DFT-LDA gives SnPtS₄ (space group P3m1) (-3% biaxial strain in the (0001) plane) a calculated lowest direct band-gap energy E_dir of 1.528 eV. B1WC gives SnSeO (space group P3₁) (+1% biaxial strain in the (0001) plane) a calculated lowest direct band-gap energy E_dir of 2.281 eV. HSEsol gives Sn₂SeTe (space group Pmn2₁) a calculated lowest direct band-gap energy E_dir of 1.093 eV. HSE06@PBE predicts that W3MoO12 (space group Pmm2) (-1% biaxial strain in the (010) plane) has a calculated lowest direct band-gap energy E_dir of 1.998 eV. HSE06 hybrid DFT predicts that tetragonal InTe has a calculated lowest direct band-gap energy E_dir of 0.378 eV and a median optical excitation energy of 3.382 eV. Experimentally, it has a band gap of 0.4 eV (tetragonal TlSe-type, 77 K, scanning tunnelling spectroscopy). HSE06 hybrid DFT gives Mg₂CdHgTe₄ (space group I4̄) (+3% biaxial strain in the (001) plane) a calculated lowest direct band-gap energy E_dir of 1.720 eV, a harmonic average of the effective mass of holes over crystal directions of 0.317 m_0, an elastic strain energy of 7.189 meV per atom and an avg. in-plane stress (+ = tension) of 1.110 GPa. GW (G0W0 from HSE06) gives 3C-AlN (at 6 GPa) a calculated lowest direct band-gap energy E_dir of 6.783 eV. Experimentally, AlN (F-43m) has a smallest direct gap of 5.93 eV (film, spectroscopic ellipsometry). HSE06+D3 gives C₂H₃InClN (space group P2₁/m) (at 0.5 GPa) a calculated lowest direct band-gap energy E_dir of 1.376 eV and a harmonic average of the effective mass of holes over crystal directions of 0.222 m_0. r2SCAN meta-GGA predicts that cubic Mg₂Ge (on the lattice of Mg2Si) has a calculated lowest direct band-gap energy E_dir of 1.766 eV. Measurements on unstrained Mg2Ge (Fm-3m) find a smallest direct gap of 1.64 eV. BLYP predicts that PbSb2O6 (space group P-31m) (at 7.5 GPa) has a calculated lowest direct band-gap energy E_dir of 2.457 eV. mBJ predicts that SrIn2O4 (space group Ama2) (+1.5% biaxial strain in the (001) plane) has a calculated lowest direct band-gap energy E_dir of 3.335 eV. In experiments on unstrained SrIn2O4 (tunnel structure, Pnma), the band gap is 3.6 eV. HSE06 hybrid DFT predicts that MgPb₃Sn₂Se₆ (space group P3m1) has a calculated lowest direct band-gap energy E_dir of 0.389 eV. r2SCAN meta-GGA predicts that Pb₃MgS₄ (space group P4/mmm) (+2% biaxial strain in the (001) plane) has a calculated lowest direct band-gap energy E_dir of 0.723 eV. r2SCAN-L gives BaIn2B2O7 (space group Cmcm) a calculated lowest direct band-gap energy E_dir of 3.249 eV. GW (G0W0 from r2SCAN) gives orthorhombic BaSi₂ a calculated lowest direct band-gap energy E_dir of 1.545 eV. When BaSi2 (Pnma) is measured, the smallest direct gap is 1.39 eV (film, 500 nm, 295 K, direct absorption edge from photocurrent spectrum). HSE06 hybrid DFT gives Pb4MgS3Se2 (space group I4mm) (+4.5% shear strain between [100] and [001]) (remark: doubtful: the cells may differ in a second way, such as a distortion that only some of them made, so their differences needn't come from the stated change) a calculated lowest direct band-gap energy E_dir of 1.103 eV, an elastic strain energy of -0.696 meV per atom and a tangential stress of 0.187 GPa. CAM-B3LYP predicts that C3H3N7O3 (space group P-1) (+0.8% biaxial strain in the (100) plane) has a calculated lowest direct band-gap energy E_dir of 7.525 eV. DD-r2SCANH predicts that Tl₂LiGaF₆ (space group Fm3̄m) has a calculated lowest direct band-gap energy E_dir of 6.799 eV. HSE06 hybrid DFT predicts that Ba₂SnSeS₆ (space group Pmn2₁) has a calculated lowest direct band-gap energy E_dir of 1.587 eV. HSE06+D3 gives C₈H₆N₂O₂S₄ (space group P1̄) (at 0.5 GPa) a calculated lowest direct band-gap energy E_dir of 1.967 eV. r2SCAN+D4 predicts that C₁₄H₄S₁₂ (space group P2₁) has a calculated lowest direct band-gap energy E_dir of 1.388 eV. QSGW gives Mg₂HgSe₂Te (space group Cm) a calculated lowest direct band-gap energy E_dir of 2.756 eV. HISS gives BaSi₄O₉ (space group C2) (on the lattice of PbSi4O9) a calculated lowest direct band-gap energy E_dir of 7.415 eV. QSGW predicts that cinnabar (HgS) (+4.5% shear strain between [1-100] and [11-20]) has a calculated lowest direct band-gap energy E_dir of 3.071 eV. As measured, unstrained HgS (P3221) has a band gap of 2.0 eV. DFT-LDA predicts that C₆HCl₂N₃O₆ (space group C2) (at 1.5 GPa) has a calculated lowest direct band-gap energy E_dir of 2.559 eV. r2SCAN+D3(BJ) predicts that Zr₂I₅Cl (space group Amm2) (remark: doubtful: the gap is so narrow that the bands may be crossed or inverted) has a calculated lowest direct band-gap energy E_dir of 0.391 eV. HSE06 hybrid DFT predicts that Cu₄InGaAl₂S₈ (space group Amm2) (+2% uniaxial strain along [100]) has a calculated lowest direct band-gap energy E_dir of 1.860 eV. HSE06 hybrid DFT predicts that CsK₂InBr₄ (space group I4/mmm) (at 1 GPa) has a calculated lowest direct band-gap energy E_dir of 3.265 eV and a harmonic average of the effective mass of holes over crystal directions of 0.438 m_0. evGW0@r2SCAN predicts that GeC (space group P63/mmc) (-1.2% uniaxial strain along [0001]) has a calculated lowest direct band-gap energy E_dir of 0.932 eV. DSH predicts that CBr₂Se₄ (space group Pna2₁) (-0.75% uniaxial strain along [010]) has a calculated lowest direct band-gap energy E_dir of 3.085 eV. MS1 gives CsAgAu₂Se₂ (space group C2/m) (+1.6% biaxial strain in the (001) plane) a calculated lowest direct band-gap energy E_dir of 2.296 eV. HSE06 hybrid DFT gives RuTeCl (space group C2/m) a calculated lowest direct band-gap energy E_dir of 0.791 eV.